DFT results

According to PBE, LaBiSc2O6 (P4/mmm) (remark: doubtful) has a directionally averaged hole effective mass (harmonic mean) of 1.030 mₑ. According to LDA, Ge3SSeTe (I4mm) (remark: doubtful: the gap is so narrow that the bands may be inverted) has an electron effective mass of 0.19 mₑ. According to PBEsol, CsScBr2Cl (P4/mmm) has a mean atomic volume of 29 A^3/atom. As measured, SrTiO3 (Pm-3m) has a smallest direct gap of 3.75 eV (perovskite, ellipsometry). At the GW (G0W0 from PBE) level, cubic SrTiO3 shows a theoretical minimum direct energy gap of 3.646 eV. Experimentally, unstrained CdP4 (monoclinic, P21/c) has a band gap of 1.0 eV. At the HSE06 level, CdP4 (P21/c) (+2.25% uniaxial strain along [001]) shows a theoretical E_gap of 1.0 eV. According to LDA, a sheet of ordered PbS0.5Se0.5 has a theoretical E_gap of 1.3 eV. Experiment gives SiO2 (P3121) an electronic permittivity of 2.4 (α-quartz), a refractive index of 1.544 (quartz, optical frequencies) and a size of the birefringence of 0.009 (quartz (amethyst), single crystal). According to PBEsol, SiO2 (P3_121) has a lowest zone-center optical phonon frequency (negative if imaginary) of 119.8 cm^-1, a one-third of the trace of the high-frequency dielectric tensor of 2.496, a n_avg (long-wavelength limit, mean over directions) of 1.580 and a signed birefringence (n_ε − n_ω) of 0.010. At the r2SCAN+D3(BJ) level, WMoP2I2 (Pmc21) (-1% uniaxial strain along [001]) shows a distance from W to its farthest first-shell neighbor of 2.990 angstrom and an average transverse strain of 0.336 %. According to RPBE, ordered MnS0.5Se0.5 (R-3m) (FM ordering) has a mean density of states in a window of roughly ±0.4 eV centred on E_F of 0.513 states/eV per atom, a spin polarization P close to the Fermi level of -8.35 % and a max. atomic spin moment m_s of 4.153 Bohr magnetons. According to r2SCAN, pyrite-type PtSb2 (biaxial ε_∥ = +2%, (001) plane) has a mean density of states in a window of roughly ±0.4 eV centred on E_F of 0.170 states/eV per atom, a strain energy of 14.91 meV/atom and a mean in-plane stress σ_∥ (positive = tensile) of 4.975 GPa. According to LDA, ordered Ge2.5Si0.5N4 (I-4) (biaxial ε_∥ = +2.4%, (001) plane) (remark: doubtful) has a directionally averaged hole effective mass (harmonic mean) of 1.496 mₑ. According to HSE06+D3(BJ)-ATM, Sc4YInN6 (Pm) has a theoretical E_gap of 1.6 eV. At the LDA level, PbSnSSe (P4/mmm) (-1% [110] uniaxial strain) shows an a of 4.137 angstrom, a unit cell dimension c of 5.899 angstrom, a mass per unit volume of 7.185 g/cm3, an average distance from each atom to its closest neighbor of 2.910 angstrom, a shortest center-to-vertex distance in the Pb coordination polyhedron of 2.910 angstrom and a distance from Pb to its farthest first-shell neighbor of 2.950 angstrom. At the HSE06@PBE level, BaPbZr2O6 (Pmm2) shows a theoretical minimum direct energy gap of 4.874 eV. At the PET-MAD-S 1.6 (machine-learned potential) level, Mg2BeZn3Te6 (P3m1) shows a mean atomic volume of 29 A^3/atom. At the PBE level, La2SSe2 (P-6m2) (biaxial ε_∥ = -0.5%, (10-10) plane) shows a theoretical minimum direct energy gap of 1.577 eV. According to PBE, ordered ZnSe0.5Te0.5 (P-4m2) has a directionally averaged hole effective mass (harmonic mean) of 0.181 mₑ. At the LDA level, CaSn2CdO4 (Pm) shows a theoretical E_gap of 0.8 eV. According to PBEsol, ZrTi5N6 (C2/m) (biaxial ε_∥ = -2%, (001) plane) has a mean density of states in a window of roughly ±0.4 eV centred on E_F of 0.407 states/eV per atom. At the PBEsol level, CoCuAl2 (R3m) shows a mean atomic volume of 13 A^3/atom. According to optB88-vdW, MnFePtNi5 (P4/mmm) (biaxial ε_∥ = -1%, (100) plane) has a theoretical E_gap of 0.0 eV. At the optB88-vdW level, TiMo2ReTe8 (P-6m2) (at 1 GPa) shows a mean density of states in a window of roughly ±0.4 eV centred on E_F of 0.428 states/eV per atom. At the optB88-vdW level, a sheet of Sn3S2Se4 (+1.6% biaxial strain in its plane) shows a directionally averaged hole effective mass (harmonic mean) of 0.455 mₑ, a strain energy of 5.060 meV/atom and a mean in-plane stress (σ_xx + σ_yy)/2 (negative in compression) of 1.143 N/m. In experiments on AlPO4 (P3221), a = 4.943, c = 10.948 Å (berlinite, 293 K) and the density is 2.618 g/cm³ (berlinite, hexagonal, X-ray). At the PBE level, berlinite AlPO4 shows an a of 5.058 angstrom, a unit cell dimension c of 11.18 angstrom, a mass per unit volume of 2.453 g/cm3, an average distance from each atom to its closest neighbor of 1.585 angstrom, a shortest center-to-vertex distance in the O coordination polyhedron of 1.549 angstrom and a distance from O to its farthest first-shell neighbor of 1.551 angstrom.